Calculations on trigonal NiRu4Al5 [#156] with DFT-r2SCAN yield a density of states N(E) averaged over approximately EF ± 0.2 eV of 0.598 states/eV per atom.
Calculations on rhombohedral Cu3Ag3In2 [#166] (ε_biax = +1.5% in the (10-10) plane) with DFT-r2SCAN (remark: doubtful: the k-mesh, or the interpolation on it, may be too coarse) yield a density of states N(E) averaged over approximately EF ± 0.2 eV of 0.285 states/eV per atom.
Calculations on monoclinic La2Pd4Pt2Al [#12] with WC yield a density of states N(E) averaged over approximately EF ± 0.2 eV of 0.360 states/eV per atom.
Calculations on monoclinic Sc2Cu6Ge [#12] (-1.5% uniaxial deformation along [100]) with DFT-r2SCAN yield a density of states N(E) averaged over approximately EF ± 0.2 eV of 0.475 states/eV per atom and a uniaxial stress (tension positive) of -2.627 GPa.
With DFT-r2SCAN, we obtain for Ti2Fe3Al [P4/mmm] (+3% uniaxial strain along [001]) a density of states N(E) averaged over approximately EF ± 0.2 eV of 0.838 states/eV per atom, a strain energy of 10.13 meV/atom and a uniaxial stress (tension positive) of 9.114 GPa.
With DFT-r2SCAN, we obtain for CdCu2ZnO4 [Cmmm] a density of states N(E) averaged over approximately EF ± 0.2 eV of 0.411 states/eV per atom.
With rMS-RPBEl, we obtain for tetragonal PtNi4Al5 [#83] a density of states N(E) averaged over approximately EF ± 0.2 eV of 0.395 states/eV per atom.
With DFT-r2SCAN, we obtain for cubic Pd3Sb [#221] a density of states N(E) averaged over approximately EF ± 0.2 eV of 0.757 states/eV per atom, a mean carrier speed at the Fermi energy of 3.828 10⁵ m/s, a VRH shear modulus G of 37.91 GPa, a Young's modulus (Voigt–Reuss–Hill average) of 105.4 GPa, a single-crystal elastic constant C11 of 205.6 GPa and a single-crystal elastic constant C12 of 137.7 GPa.
Calculations on hexagonal Sc3CoIn [#194] (-2.4% uniaxial deformation along [1-100]) with r²SCAN-L yield a density of states N(E) averaged over approximately EF ± 0.2 eV of 0.931 states/eV per atom.
With DFT-PBEsol, we obtain for tetragonal PtPd6Ag [#123] a density of states N(E) averaged over approximately EF ± 0.2 eV of 1.750 states/eV per atom.
Calculations on Ti2CoAl5 [P4/mmm] (at 4.5 GPa) with DFT-PBEsol yield a density of states N(E) averaged over approximately EF ± 0.2 eV of 0.608 states/eV per atom, a spin polarization around the Fermi energy of -17.81 %, a maximum spin magnetic moment on a single atom of 0.669 μB, an E_MAE (easy axis > 0) of 0.001 meV/atom, an E_MCA/V (easy axis positive) of 0.008 MJ/m³ and an element-resolved orbital moment for the most magnetic element of 0.038 μB.
Calculations on Ta3Ni4 [I4/mmm] (+2% uniaxial strain along [100]) with TM yield a density of states N(E) averaged over approximately EF ± 0.2 eV of 0.510 states/eV per atom.
With WC, we obtain for trigonal Ag2CuIn [#156] (under 16 GPa) (remark: doubtful) a density of states N(E) averaged over approximately EF ± 0.2 eV of 0.238 states/eV per atom and a mean carrier speed at the Fermi energy of 11.28 10⁵ m/s.
Calculations on BaCo2Ga5 [Immm] with vdW-DF2 yield a density of states N(E) averaged over approximately EF ± 0.2 eV of 0.559 states/eV per atom.
With BEEF-vdW, we obtain for Co7Ag [Fm-3m] a density of states N(E) averaged over approximately EF ± 0.2 eV of 1.296 states/eV per atom, a spin polarization around the Fermi energy of -80.91 % and a maximum spin magnetic moment on a single atom of 1.754 μB.
Calculations on LaCoZn3 [Pm-3m] with WC yield a density of states N(E) averaged over approximately EF ± 0.2 eV of 0.770 states/eV per atom and a maximum spin magnetic moment on a single atom of 0.000 μB.
Calculations on cubic BiTe [#225] (ε_biax = -0.75% in the (001) plane) with OFR2 yield a density of states N(E) averaged over approximately EF ± 0.2 eV of 0.774 states/eV per atom, a mean carrier speed at the Fermi energy of 11.87 10⁵ m/s, a strain energy of 1.699 meV/atom and a mean in-plane normal stress in the tension-positive convention of -1.142 GPa.
With DFT-r2SCAN, we obtain for HfZrTa2NbC5 [Imm2] a density of states N(E) averaged over approximately EF ± 0.2 eV of 0.298 states/eV per atom.
With DFT (LDA), we obtain for hexagonal Nb6FeBi2 [#189] (ε_biax = -3% in the (11-20) plane) a density of states N(E) averaged over approximately EF ± 0.2 eV of 0.795 states/eV per atom.
With r²SCAN-L, we obtain for C15 ScNi2 ([001] axis strained by +2%, remaining dimensions unchanged) a density of states N(E) averaged over approximately EF ± 0.2 eV of 0.745 states/eV per atom.
With r²SCAN+rVV10, we obtain for orthorhombic Ti2Ru7 [#69] (with the lattice vectors of Ti2Co7) a density of states N(E) averaged over approximately EF ± 0.2 eV of 0.962 states/eV per atom.
With HSEsol, we obtain for tetragonal SrCuIn3 [#107] a density of states N(E) averaged over approximately EF ± 0.2 eV of 0.340 states/eV per atom.
With DFT-PBEsol, we obtain for Ba2Cu2CoO2Se2 [I4/mmm] a density of states N(E) averaged over approximately EF ± 0.2 eV of 0.442 states/eV per atom, a spin polarization around the Fermi energy of -57.49 % and a maximum spin magnetic moment on a single atom of 1.812 μB.
With DFT-r2SCAN, we obtain for B2 FeAl a density of states N(E) averaged over approximately EF ± 0.2 eV of 1.054 states/eV per atom, a mean carrier speed at the Fermi energy of 3.113 10⁵ m/s, a spin polarization around the Fermi energy of -82.50 % and a maximum spin magnetic moment on a single atom of 0.885 μB. When it is measured, the ordered moment is 0 μB (for Fe).